crystal, space group, system, functional, remark, result, experiment
SrFe2HfO6, Imm2, -, SevenNet-0 (machine-learned potential), not the ground state, lowest optical phonon at the zone centre (negative if imaginary) -127.1 cm⁻¹, -
CsLuS2, R-3m, -, DFT (PBEsol), -, static dielectric constant 13, -
In4Sb3P, P-43m, +0.75% uniaxial strain along [110], DFT-LDA, without LO-TO splitting, highest zone-center phonon frequency 282 cm-1, -
La2FeAlO6, R-3, (0001) plane strained biaxially by +1%, DFT (PBEsol), -, largest spin moment on one atom 0.882 μB, -
HfTi3O8, C222, -, r2SCAN meta-GGA, -, static dielectric constant 94, -
CaBaS2, R-3m, -, DFT (PBEsol), -, volume 27 Å³/atom, -
TlMnO3, P63cm, -, PBE+U, -, lattice constant a 6.128 Å; lattice constant c 12.04 Å, -
Si3C2Ge, P3m1, -, PET-OMat-S (machine-learned potential), without LO-TO splitting, highest zone-center phonon frequency 801 cm-1, -
ScZrRu3Ni3, P-4m2, 5 GPa, DFT (PBEsol), -, density of states within about 0.2 eV of the Fermi level 0.993 states/eV per atom, -
CoRh, C2/m, at the lattice parameters of RuRh, DFT (PBE), -, net magnetic moment 1.3 μB/atom, -
AuInSn3, Cc, -1.5% uniaxial strain along [001], LAK, -, density of states within about 0.2 eV of the Fermi level 0.377 states/eV per atom, -
Hf3Nb4C3N4, Cm, -, SevenNet-l3i5 (machine-learned potential), -, shear modulus (Hill average) 122.4 GPa; Young's modulus (Hill average) 316.8 GPa; Poisson's ratio (Hill average) 0.294; longitudinal speed of sound in a polycrystal 6.411 km/s; transverse speed of sound in a polycrystal 3.463 km/s; elastic Debye temperature 508.2 K, -
TiO2-II, Pbcn, +1% uniaxial strain along [001], r2SCAN meta-GGA, -, "energy relative to the unstrained cell 0.906 meV/atom; uniaxial stress, positive in tension 2.848 GPa", -
SiGe, Pm, -, PET-MAD-S 1.6 (machine-learned potential), -, volume 21 Å³/atom, -
NiIn2Bi2, I4mm, -, PBE+D3(BJ), -, density 9.742 g/cm³; mean distance to the nearest neighbour 2.967 Å; lattice constant a 3.220 Å; lattice constant c 23.22 Å; mean distance from the Ni site to its 12 nearest neighbours 2.943 Å, -
PdAu7, Fm-3m, -, PET-OMat-S (machine-learned potential), -, longitudinal speed of sound in a polycrystal 3.015 km/s; transverse speed of sound in a polycrystal 0.908 km/s; elastic Debye temperature 118.5 K, -
Zr2HfSiO8, Cmmm, -, AM05, -, hole mass (harmonic mean over directions) 2.140 m_e, -
In4GaAs2Sb3, Cm, (100) plane strained biaxially by -0.75%, DFT (PBEsol), -, volume 30 Å³/atom, -
marcasite-type OsAs2, -, (010) plane strained biaxially by +1.5%, DFT-LDA, -, lowest optical phonon at the zone centre (negative if imaginary) 126.1 cm⁻¹, -
Ru2FeSn, Fm-3m, -, AM05, -, bulk modulus 227 GPa, -
Hg4GeS6, Cc, (001) plane strained biaxially by +1.5%, rSCAN, -, "energy relative to the unstrained cell 2.261 meV/atom; mean in-plane stress, positive in tension 1.008 GPa", -
geversite (PtSb2), -, -, MACE-MPA-0 (machine-learned potential), without LO-TO splitting, highest zone-center phonon frequency 177 cm-1, "highest zone-centre phonon 202 cm⁻¹ (single crystal, 295 K, far-infrared reflectivity)"
ZnCdSe2, P3m1, -, DFT-LDA, -, hole mass (harmonic mean over directions) 0.156 m_e, -
tetragonal WSi2, I4/mmm, -1% axial strain in the [001] direction, r2SCAN meta-GGA, -, density of states within about 0.2 eV of the Fermi level 0.068 states/eV per atom, -